Computed values

## silver orthovanadate in P2₁/c
HSEsol results
total magnetic moment per atom: 0.0 μB/atom

## La3Sc2AlO9 in P21/c
r2SCAN results
cell volume per atom: 13 Å³ per atom

## TiAuP in P2₁/m
r2SCAN+rVV10 results
volumetric mass density: 9.36 g/cm^3
energy relative to competing phases: 77 meV/atom
E_coh: 4.90 eV atom⁻¹
density of states at the Fermi level: 0.40 per eV per atom

## ZrNF in F-43m
r2SCAN results
E(ZrBeSi-type) − E(this structure): 163 meV/atom

## Fe₄CoPd₃ in Im3̄m
r2SCAN results
maximum local moment m_max: 3.31 μ_B
volume magnetization μ_0M: 1.71 T
Fermi-level spin polarization magnitude: 71 %
E(lowest non-FM order) − E(FM): 59 meV per magnetic atom

## SrCu₃O₄ in Pm3̄n
r2SCAN+U results
maximum local moment m_max: 0.58 μ_B
volume magnetization μ_0M: 0.00 T
E(lowest non-FM order) − E(FM): -69.2 meV per magnetic atom

## cobalt fluoride in Pbcn
r2SCAN+U results
maximum local moment m_max: 2.64 μ_B
volume magnetization μ_0M: 0.00 T
E(lowest non-FM order) − E(FM): -14 meV per magnetic atom
lab value: CoF2 (P42/mnm): ordered moment = 2.57 μB (for Co, at a low temperature)

## LiRuO3 in R3c
HSE06 results
cell volume per atom: 10 Å³ per atom

## Cd₂BeO₃ in Cmc2₁
HSE06 results
E_form: -1.6 eV atom⁻¹

## Bi₂Fe₃O₇ in P2₁
r2SCAN+rVV10 results
bulk modulus K: 65 GPa

## MgZr₈Pb₃C₆ in P6₃/mcm
r2SCAN results
E_form: -0.7 eV atom⁻¹

## CoPd₅SiB in Pmc2₁, (100) slab
r2SCAN results
surface energy per unit area: 1.7 J/m2